According to vdW-DF-C09, Hf₄TiMoSi₄ [P4/m] has a density of states within about 0.4 eV of the Fermi level of 0.526 states/eV per atom.
At the r²SCAN level, an iodine-for-selenium substitution (I_{Se}) in SrGa₂Se₂Te₂ [Cccm] (1/8 substitution) shows a substitution energy of 1.11 eV.
At the r²SCAN level, a tellurium-for-bromine substitution (Te_{Br}) (next to 2 Lu) in a sheet of LuScS₂Br₂ (1/12 substitution) shows a net spin moment of the cell of 1 μB and a largest spin moment on one atom of 0.621 μB.
At the r²SCAN level, CsKLiSb [P2₁/m] shows an energy of formation of -0.62 eV per atom.
According to SevenNet-0 (machine-learned potential), a neutral aluminum monovacancy (V_{Al}) (site 1 of 5) in ordered AlAs₀.₄Sb₀.₆ [R3m] (40-atom simulation cell, with respect to the elemental phases) has a defect formation energy of 0.93 eV.
According to MACE-MPA-0 (machine-learned potential), TiRhCu₂ [I4/mmm] (remark: without LO-TO splitting) has a top optical phonon of 260 cm⁻¹.
At the MS-PBEl level, TaPt2 [Cmcm] shows a density of states within about 0.2 eV of the Fermi level of 0.370 states/eV per atom.
As measured, MgMoO4 (C2/m) has a band gap of 4.97 eV (single crystal, optical absorption edge). At the LMBJ level, wolframite-type magnesium molybdate [P2/c] shows a calculated widest gap near the Fermi level of 3.328 eV and a calculated gap between filled and empty levels of 3.328 eV.
According to GGA-PBEsol, Nb₂RuCo₃ [P6₃/mmc] (remark: without LO-TO splitting) has a top optical phonon of 353 cm⁻¹.
At the optB86b-vdW level, neutral hydrogen at an interstitial site (Hᵢ) in Pd₃AgCu₂ [P4/mmm] (24-atom simulation cell, with respect to the elemental phases) (remark: doubtful: it includes the strain energy of another functional's geometry) shows a defect formation energy of -0.06 eV.
According to r²SCAN, Fe4Al3B2 [P4/mmm] has a density of states within about 0.4 eV of the Fermi level of 0.418 states/eV per atom.
According to DFT-LDA, a slab model of the (112̄0) surface of BaAuGa₂ (≈9-Å-thick layer with the outermost Ga substituted by Cd, indices in the ordered crystal's lattice basis) has a work function of 3.18 eV.
According to r²SCAN, a calcium-for-sodium substitution (Ca_{Na}) (12-fold site) in Na₂Ge₃P₃ [P1̄] (1/8 substitution) has a substitution energy of -0.23 eV.
At the HSE level, a platinum-for-palladium substitution (Pt_{Pd}) (next to 8 Ag and 4 Pd) in Pd₄Ag₅ [C2/m] (1/16 substitution) shows a density of states within about 0.4 eV of the Fermi level of 0.238 states/eV per atom.
At the r²SCAN level, a silver-for-silicon substitution (Ag_{Si}) (site 2 of 3) in SiO₂ (silica) [C2/m] (1/12 substitution) shows a net spin moment of the cell of 1 μB and a largest spin moment on one atom of 0.322 μB.
According to HSE12, the (100) surface of Li2HgSiSe4 [I-42m] (14.3 Å film) has an ionization potential of 5.78 eV.
At the HSE level, a neutral boron monovacancy (V_{B}) in ScCuB [Cmcm] (calculated in a cell of 30 atoms) shows a density of states within about 0.4 eV of the Fermi level of 0.281 states/eV per atom.
At the GGA-PBEsol level, Fe₃Ni₂Pt₄ [Imm2] shows a volume of 13.0 Å³ per atom.
At the r²SCAN level, In₆GaN₇ [R3̄] shows a calculated widest gap near the Fermi level of 0.560 eV and a calculated gap between filled and empty levels of 0.560 eV.
According to r²SCAN+rVV10, the (110) facet of HfTiMnRh [P4mm] (10.9 Å thin film) (remark: doubtful) has a net moment of 0.26 μB per atom.
According to PET-OMAD-S (machine-learned potential), a neutral tungsten monovacancy (V_{W}) in NbWS₃Se [Pm] (36-atom simulation cell, with respect to the elemental phases) (remark: doubtful: it includes the strain energy of another functional's geometry) has a defect formation energy of 5.88 eV.
At the HSE12+SOC level, Hf₂Nb₂TaTi₃C₈ [P1] shows a density of states within about 0.4 eV of the Fermi level of 0.190 states/eV per atom.
According to GGA-PBEsol, HfIrGe [P6₃mc] (remark: without LO-TO splitting) has a top optical phonon of 233 cm⁻¹.
At the GGA-PBEsol level, Pt₃Ag₂Cu₂ [P1̄] shows a lattice constant a of 2.753 Å, a lattice constant b of 4.716 Å, a lattice constant c of 8.187 Å, a density of 15.20 g/cm³, a mean distance to the nearest neighbour of 2.655 Å and a mean distance from Pt to its 12 nearest neighbours of 2.730 Å.